Computed values

B19 VPt, +0.8% [010] uniaxial strain | DFT (LDA) | electronic DOS in a window of about ±0.2 eV centered on the Fermi energy 0.997 states/eV per atom | average band velocity magnitude at EF 3.097 10⁵ m/s
tetragonal Mg₂CdZnSe₄ (space group I-42m, No. 121) | r2SCAN+D3(BJ) | formation enthalpy -1.11 eV per atom
monoclinic Fe₂Pt₂Al (space group C2/m, No. 12) | DFT-PBEsol | electronic DOS in a window of about ±0.2 eV centered on the Fermi energy 0.727 states/eV per atom | near-EF spin polarization -44.57 % | GH 63.28 GPa | Young's modulus (Voigt–Reuss–Hill average) 172.1 GPa | maximum local spin moment 2.644 Bohr magnetons | Hill-averaged Poisson ratio 0.360
tetragonal cadmium monosulfide (space group P4₂/mnm, No. 136) | DFT-PBEsol | calculated bandgap 1.14 eV [measured: CdS (P63mc): band gap 2.42 eV]
wurtzite BeTe (space group P63mc) | Hartree-Fock | calculated bandgap 8.32 eV [measured: BeTe (zinc blende, F-43m): band gap 2.8 eV (300 K, indirect, optical reflection)]
Pt4SiGe3 (space group R3m), on the lattice of Sn4SiGe3 | PET-OMAD-S (machine-learned potential) (remark: doubtful: a control may not isolate what it is meant to, or may not be quite as described; without LO-TO splitting) | highest Γ-point phonon frequency 254 cm⁻¹
BaMgOS (space group P63mc), on the lattice of BaCdOS | PBEsol+U | calculated lowest direct band-gap energy E_dir 3.261 eV
Ta2RhAu (space group P4/mmm) | BLYP | cell volume per atom 17.4 Å^3/atom
tetragonal Hf₂SnSb₃ (space group P-4m2, No. 115) | DFT-HSE06 | electronic DOS in a window of about ±0.2 eV centered on the Fermi energy 0.337 states/eV per atom
triclinic K₂SeSO₅ (space group P1, No. 1) | DFT-r2SCAN | formation enthalpy -1.50 eV per atom
tetragonal In₃BN₂P₂ (space group P-4m2, No. 115), -1.5% equibiaxial strain in (001) | TM | electronic DOS in a window of about ±0.2 eV centered on the Fermi energy 0.140 states/eV per atom | E_strained − E_unstrained 3.787 meV per atom | average in-plane normal stress (+ tensile, − compressive) -2.215 GPa
RuCuZn2 (space group P4/mmm) | DFT-HSE06 (remark: without LO-TO splitting) | highest Γ-point phonon frequency 256 cm⁻¹
monoclinic CaLaCoCu (space group C2, No. 5) | r2SCAN+rVV10 | electronic DOS in a window of about ±0.4 eV centered on the Fermi energy 0.720 states/eV per atom
CoNiAgIr (space group Pmm2) | SevenNet-l3i5 (machine-learned potential) | frequency of the lowest Γ-point optical mode (negative values denote imaginary frequencies) 62.81 cm⁻¹
orthorhombic CaGe (space group Cmcm, No. 63) | DFT (LDA) (remark: doubtful) | average band velocity magnitude at EF 3.826 10⁵ m/s
HfAu2 (space group I4/mmm) | r2SCAN+rVV10 | formation enthalpy -0.62 eV per atom